Simulation summary

r²SCAN+rVV10 run on rhombohedral La3NbS6 (space group #167), no spin finished: ρ = 5.22 g/cm^3, cohesion energy = 5.87 eV/atom, D(E_F) = 0.526 per eV per atom
r²SCAN run on KNiO2 (space group P4/nmm) finished: formation energy per atom = -1.16 eV/atom
r²SCAN+rVV10 run on rhombohedral K2Lu5Au3O10 (space group #166) finished: ρ = 9.28 g/cm^3, energy above the convex hull of competing phases = 69 meV atom⁻¹, cohesion energy = 5.93 eV/atom
HSE06 run on orthorhombic LuSBr (space group #59) finished: computed E_g = 3.90 eV
r²SCAN+rVV10 run on tetragonal KLiCdS2 (space group #119) finished: formation energy per atom = -1.22 eV/atom
PBE run on KLiS (space group P4/nmm) finished: magnetic moment per atom = 0.00 Bohr magnetons per atom
r²SCAN+rVV10 run on inverse Heusler Mn2CoSi finished: ρ = 7.38 g/cm^3, cohesion energy = 4.53 eV/atom, D(E_F) = 0.47 per eV per atom
r²SCAN+U run on monoclinic NbMoCl6 (space group #5) finished: largest atom-resolved magnetic moment = 2.08 μB, saturation magnetic polarisation J_s = 0.06 T
r²SCAN run on K3Ru4P4 (space group I4/mmm) finished: ρ = 3.99 g/cm^3, cohesion energy = 4.46 eV/atom, D(E_F) = 0.39 per eV per atom
HSE06 run on cubic NaZnAl3As4 (space group #215) finished: computed lowest direct bandgap = 1.98 eV
HSE06 run on orthorhombic BaBiO2Cl (space group #65) finished: computed E_g = 3.79 eV; vs expt.: BaBiO2Cl (Cmcm): band gap 3.71 eV (powder, UV-vis diffuse reflectance)
r²SCAN run on KInAt4 (space group I41/a) finished: magnetic moment per atom = 0.00 Bohr magnetons per atom
r²SCAN+U run on rhombohedral lanthanum cobalt oxide (LaCoO3) (space group #160) (remark: the magnetic order is undecided) finished: largest atom-resolved magnetic moment = 1.93 μB, saturation magnetic polarisation J_s = 0.33 T, magnitude of the spin polarization at the Fermi level = 82 %, min(E_non-FM) − E_FM = 1 meV per magnetic atom; vs expt.: LaCoO3 (phase not stated): saturation moment per atom 0.14 μB (epitaxial film under tensile strain)
PBE run on rhombohedral strontium nitride bromide (Sr2NBr) (space group #166) finished: computed lowest direct bandgap = 1.99 eV
r²SCAN run on perovskite lanthanum lutetium oxide, no spin finished: atomic volume = 14.6 Å3/atom
r²SCAN+rVV10 run on Bi2O2(SeO3) (space group Cc) finished: ρ = 8.35 g/cm^3, cohesion energy = 3.99 eV/atom
r²SCAN+U+rVV10 run on monoclinic MgCoWCl7 (space group #12) finished: magnetic moment per atom = 0.00 Bohr magnetons per atom
r²SCAN run on monoclinic LiLaO2 (space group #14) finished: atomic volume = 13.1 Å3/atom
r²SCAN run on AgBi3S5 (space group C2/m) finished: ρ = 6.60 g/cm^3, energy above the convex hull of competing phases = -3 meV atom⁻¹, cohesion energy = 3.10 eV/atom; vs expt.: density 6.8 g/cm³ (pycnometer)
r²SCAN run on cubic LiIn (space group #227) finished: atomic volume = 19.9 Å3/atom; vs expt.: volume 19.53 Å³/atom (diffraction)
r²SCAN run on cubic vanadium(III) fluoride (VF3) (space group #227) finished: ρ = 2.58 g/cm^3; vs expt.: VF3 (rhombohedral, R-3c): density 3360 kg/m³, or 3.36 g/cm³
r²SCAN run on LaPaN3 (space group C2/m) finished: computed E_g = 0.13 eV
PBEsol, quasi-harmonic to first order run on tetragonal Th2Au2InAl (space group #115) finished: average linear thermal expansion coefficient at 300 K (PBEsol) = 8.4 ppm/°C, mean linear CTE (300–1000 K, PBEsol) = 8.6 ppm/°C, mode-averaged Grüneisen parameter at 300 K calculated with the PBEsol functional = 1.63
r²SCAN run on tetragonal FeCr3S6 (space group #141) finished: atomic volume = 18.3 Å3/atom
r²SCAN run on triclinic LiMoO2 (space group #2) finished: formation energy per atom = -2.11 eV/atom
r²SCAN+rVV10 run on tetragonal BaMgI4 (space group #88) finished: magnetic moment per atom = 0.00 Bohr magnetons per atom
PBE+U run on triclinic La4CuFe3O12 (space group #2) finished: atomic volume = 12.4 Å3/atom
r²SCAN run on orthorhombic Mn4CoNiGe4 (space group #31) finished: largest atom-resolved magnetic moment = 3.51 μB, saturation magnetic polarisation J_s = 1.20 T, magnitude of the spin polarization at the Fermi level = 24 %, min(E_non-FM) − E_FM = 28 meV per magnetic atom
PBE run on Li7Ge2 (space group Cmmm) finished: ρ = 2.36 g/cm^3, energy above the convex hull of competing phases = 13 meV atom⁻¹, cohesion energy = 2.41 eV/atom, D(E_F) = 0.13 per eV per atom; vs expt.: density 2.25 g/cm³
r²SCAN run on monoclinic BiCuF6 (space group #14) finished: magnetic moment per atom = 0.00 Bohr magnetons per atom
PBE run on LiY4Sn4 (space group P21/c) finished: formation energy per atom = -0.71 eV/atom
HSE06 run on monoclinic CuTiF4 (space group #14) finished: computed E_g = 3.06 eV